DFT results

phonons at Γ and the response to a field (r²SCAN) run on BaSe2S in P21, temperature: 900, bands: hse06, carriers: electrons, doping: 19 finished: static dielectric constant εs (AMSET input) = 13.0, effective PO phonon energy ħω_PO = 18 meV
r2SCAN run on Ta2AlC MAX phase in P63/mmc finished: cell volume per atom = 14.3 Å3/atom
HSE06 run on tetragonal Cd₃BeSe₄ in I-42m, temperature: 300 finished: κL along c at room temperature (HSE06, phonon BTE) = 5.29 W m-1 K-1, increase in lattice thermal conductivity on isotopic purification at room temperature (HSE06) = 2.68 %
r2SCAN run on Dy3Cu3Sb4 in I-43d, (110) surface (remark: 4f levels left out) finished: VBM depth below vacuum = 3.49 eV
r²SCANh run on Cu8SiS6 in Pmn21 finished: calculated Eg^dir = 1.80 eV, density ρ = 5.21 g/cm³, energy relative to the most stable decomposition products = 11 meV per atom; vs lab value: density 5.2 g/cm³ (theoretical density from X-ray cell); Cu8SiS6 (phase matching PDF 00-039-1198, Pmn21): band gap 1.84 eV (film, photoluminescence)
r²SCAN with independent particles and HSE06's gap run on chalcopyrite zinc silicon arsenide finished: polarization anisotropy of the absorption onset = 0.14 eV, ion-clamped dielectric constant within the independent-particle approximation (IPA) = 10.40; vs lab value: electronic permittivity 10.308 (in the basal plane)
r2SCAN run on hexagonal TbCdSn (10-12) in P6₃/mmc finished: work function = 4.02 eV
r2SCAN run on trigonal PdIr₂F₉ in P321 finished: density ρ = 6.73 g/cm³, energy relative to the most stable decomposition products = 46 meV per atom, E_coh per atom = 3.71 eV atom⁻¹